Computed values

Ni2Ga2Al in P-3m1, +1% equibiaxial strain in (0001)
functional: HSE12
calculated band-gap energy: 0.00 eV

LaCu2BiO2Se2 in P4mm, +1.5% equibiaxial strain in (100)
functional: AM05
remark: doubtful: the gap is so narrow that the bands may be crossed or inverted
calculated band-gap energy: 0.10 eV

HgSn4S5 in R-3m
functional: DFT-HSE06
calculated band-gap energy: 0.21 eV

hexagonal CdTe, +1.5% equibiaxial strain in (11-20)
functional: GLLB-SC
calculated band-gap energy: 1.19 eV
measured: CdTe (wurtzite, P63mc): band gap = 1.53 eV (nanostructure, micro-photoluminescence)

CdScSe2 in P4/mmm
functional: HISS
calculated band-gap energy: 0.00 eV

Lu3GaAlN5 in I4mm
functional: DD-r²SCANH
calculated band-gap energy: 1.06 eV

K2AuBrCl3 in Amm2
functional: optB88-vdW
remark: doubtful: a missing or small moment may come from starting with too little spin, or none
calculated band-gap energy: 0.00 eV

ZrZn2Sb in I-4m2
functional: DFT (LDA)
calculated band-gap energy: 0.00 eV

GeSSe in P3m1
functional: HSE06+D3(BJ)
remark: doubtful
calculated band-gap energy: 0.34 eV

Ca2LaNbO6 in R3, at 4 GPa
functional: RS-DDH
calculated band-gap energy: 6.03 eV

Mg3CdAs8 in C222
functional: DFT-HSE06
calculated band-gap energy: 1.55 eV

Al4C2SSe in I-4, +5.4% shear, axes [100] and [001]
functional: DFT-PBEsol
calculated band-gap energy: 1.17 eV

Mg2Al2Te4Se in P-3m1, uniaxial strain ∥ [1-100]: +1%, transverse dimensions constant
functional: ωB97X
calculated band-gap energy: 5.76 eV

Pb3GeS4 in Amm2
functional: DFT-r2SCAN
calculated band-gap energy: 1.22 eV

MgPt3Se8 in R-3m
functional: DFT-PBEsol
calculated band-gap energy: 0.00 eV

Ba4AsP in P4/mmm
functional: DFT-HSE06
calculated band-gap energy: 0.00 eV

Cs2Al2Sb2S in C2/m
functional: DFT-HSE06
calculated band-gap energy: 1.41 eV

TaMo2W3 in P4/mmm
functional: DFT-PBEsol
calculated band-gap energy: 0.00 eV

LaPdGe2Sn in I4mm
functional: DFT-PBEsol
calculated band-gap energy: 0.00 eV

ZnAl2O4 spinel, uniaxial strain ε = -2.25% along [111]
functional: optB86b-vdW
calculated band-gap energy: 3.96 eV

La3SbBi2 in P-3m1
functional: DFT-PBEsol
calculated band-gap energy: 0.00 eV

Ca4Co2NiPtN4 in Fmmm
functional: DFT-r2SCAN
calculated band-gap energy: 0.00 eV

TlNaTeBr4Cl2 in C2
functional: HSE12
calculated band-gap energy: 3.06 eV

orthorhombic HgO, +3.38% shear, axes [100] and [001]
functional: r²SCAN-L
calculated band-gap energy: 1.43 eV
measured: unstrained HgO (montroydite, Pnma): band gap = 1.9 eV